Bi₂Te₃ (dibismuth tritelluride) in R3̄m, rhombohedral by GW (G₀W₀@PBEsol) -> calculated min. direct gap 0.452 eV; vs measured: smallest direct gap 0.18 eV
Ga₂S₃ (digallium trisulfide) in R3̄c, rhombohedral by DFT (LDA) -> mean atomic volume 17.8 Å³ per atom; vs measured: Ga2S3 (Cc): volume 21.34 Å³/atom (294 K, diffraction)
CoPdCu in P3̄m1, trigonal, +0.75% biaxial strain in the (0001) plane by DFT-PBE -> calculated band gap 0.00 eV
rocksalt hafnium(IV) carbide by PW91 -> average DOS within approximately ±0.2 eV of the Fermi level 0.140 states/eV per atom